Calculated properties

formula & symmetry & system & method & calculated band gap [eV] & observed \\
\hline
RhZn₂In intermetallic & I4̄m2 & - & hybrid DFT (HSE06) & 0.00 & - \\
zinc-blende cadmium sulfide & - & +2% uniaxial strain along [110] & EV93 & 1.75 & unstrained CdS (sphalerite, F-43m): band gap 2.4 eV \\
wurtzite BAs & P63mc & - & hybrid DFT (HSE06) & 1.81 & BAs (cubic, F-43m): band gap 1.81 eV \\
hafnium indium oxide (Hf₂InO) & R3m & - & DFT (r2SCAN) & 0.00 & - \\
Ba2SrCaS4 & Cmmm & - & r2SCAN+rVV10 & 2.59 & - \\
calcium cobalt germanide (CaCo₂Ge₂) & Fmmm & - & hybrid DFT (HSE06) & 0.00 & - \\
molybdenum rhodium silicide (MoRh₂Si) & P4/mmm & - & r2SCAN+SOC & 0.00 & - \\
Ag₂GaBSe₄ & I4̄ & - & HSE12s & 2.11 & - \\
silver dicyanamide & Cmcm & - & DSH & 5.73 & - \\
BaScSiF & P4/nmm & +1.5% biaxial strain in the (100) plane & DFT (r2SCAN) & 0.83 & - \\
Sr3OTe2 & P-3m1 & - & hybrid DFT (HSE06) & 2.10 & - \\
indium aluminum gallium antimonide (In₃Al₂GaSb₆) & C2/m & - & DFT (r2SCAN) & 0.00 & - \\
indium nickel bismuth antimonide (In₄Ni₄Bi₃Sb) & P4̄3m & - & hybrid DFT (HSE06) & 0.00 & - \\
Zn₃S₂Se & R3m & - & hybrid DFT (HSE06) & 2.75 & - \\
Sr5Se4Te & Immm & +3.6% uniaxial strain along [001] & GLLB-SC & 3.81 & - \\
nitrogen & Cmcm & -1.5% uniaxial strain along [010] & B1WC & 9.12 & N2 (Pa-3): optical gap 8.5 eV (film, 6 K, VUV absorption) \\